Simulation summary

1. monoclinic ordered In0.5GaAl0.5AsN [Cm, #8]: PET-OMAD-S (machine-learned potential) bulk modulus B0 97 GPa
2. OsRuAl4 [C2/m]: GGA-PBEsol bulk modulus B0 191 GPa
3. monoclinic AlInSe3 [Cc, #9]: MACE-MPA-0 (machine-learned potential) bulk modulus B0 25 GPa
4. trigonal ordered Cd0.5Hg0.5S0.5Se0.5 [P3m1, #156]: Stillinger-Weber (force field) bulk modulus B0 57 GPa
5. MgAg [R-3m]: GGA-PBEsol bulk modulus B0 70 GPa [measured: MgAg (beta', Pm-3m): bulk modulus = 64.8 GPa (single crystal, 350 K, from single-crystal elastic constants)]
6. zinc-blende InSb: GGA-PBE bulk modulus B0 37 GPa [measured: bulk modulus = 47.4 GPa (zincblende)]
7. PtS [P42/mmc]: r2SCAN meta-GGA bulk modulus B0 145 GPa
8. orthorhombic NbLi3Te2S2 [Cmm2, #35]: GGA-PBEsol bulk modulus B0 11 GPa
9. rhombohedral WTa2N3 [R32, #155]: MACE-MPA-0 (machine-learned potential) bulk modulus B0 372 GPa
10. rock-salt HfN: GGA-PBEsol bulk modulus B0 288 GPa [measured: bulk modulus = 306 GPa (rock salt, from single-crystal elastic constants)]
11. triclinic ordered LiAlSi1.5Ge0.5O6 [P1, #1]: SevenNet-0 (machine-learned potential) bulk modulus B0 120 GPa
12. orthorhombic ordered In0.8Ga0.2Sb0.8P0.2 [Imm2, #44]: PET-OMAD-S (machine-learned potential) bulk modulus B0 45 GPa
13. triclinic ordered TiSn0.5Si1.5O6 [P1, #1]: SevenNet-0+D3(BJ) (machine-learned potential) bulk modulus B0 19 GPa
14. Ge4Te3Se [R3m]: GGA-PBEsol bulk modulus B0 44 GPa
15. MgSiO3 [C2/m]: rigid-ion Morse (force field) bulk modulus B0 145 GPa [measured: MgSiO3 (perovskite, Pnma): bulk modulus = 260 GPa (isothermal, approximate value)]
16. Ni2CuSn [Ama2]: MACE-MPA-0 (machine-learned potential) bulk modulus B0 140 GPa
17. orthorhombic ordered In0.25Al0.75As0.5Sb0.5 [Pmm2, #25]: GGA-PBE bulk modulus B0 53 GPa
18. monoclinic Ga2AlScO6 [Cm, #8]: MACE-MPA-0 (machine-learned potential) bulk modulus B0 136 GPa
19. triclinic ordered YGaAl0.5In0.5N3 [P1, #1]: GGA-PBE bulk modulus B0 142 GPa
20. rhombohedral ordered Cd0.5Zn0.5SnO3 [R3, #146]: GGA-PBE bulk modulus B0 126 GPa
21. orthorhombic ordered Sc0.6In0.4N [Immm, #71]: GGA-PBEsol bulk modulus B0 199 GPa
22. cubic ordered IrAl0.25Ga0.75 [Im-3m, #229]: GGA-PBEsol bulk modulus B0 247 GPa
23. monoclinic ordered Zr0.8Ti0.2C [C2/m, #12]: PET-MAD-S 1.6 (machine-learned potential) bulk modulus B0 212 GPa
24. tetragonal AuK2RbO [P4/mmm, #123]: PW91 bulk modulus B0 18 GPa
25. tetragonal ordered In0.5Al0.375Ga0.125Sb [I-4m2, #119]: PET-MAD-S 1.6+D3(BJ) (machine-learned potential) bulk modulus B0 47 GPa
26. trigonal WSi3C4 [P3m1, #156]: PET-MAD-S 1.6 (machine-learned potential) bulk modulus B0 223 GPa
27. rhombohedral AgYF4 [R-3m, #166]: SevenNet-l3i5 (machine-learned potential) bulk modulus B0 67 GPa
28. cubic CuY [Pm-3m, #221]: GGA-PBEsol bulk modulus B0 78 GPa [measured: bulk modulus = 70.5 GPa (single crystal, from single-crystal elastic constants)]
29. monoclinic AgCu2TeS3Cl [Cm, #8]: PET-OMat-S+D3(BJ) (machine-learned potential) bulk modulus B0 55 GPa
30. rhombohedral GaBP2 [R3m, #160]: PET-OMAD-S (machine-learned potential) bulk modulus B0 109 GPa
31. Ga4Al2SbP2N3 [Pm]: PET-MAD-S 1.6 (machine-learned potential) bulk modulus B0 97 GPa
32. monoclinic ordered AlAs0.25Sb0.75 [Cm, #8]: SevenNet-0 (machine-learned potential) bulk modulus B0 52 GPa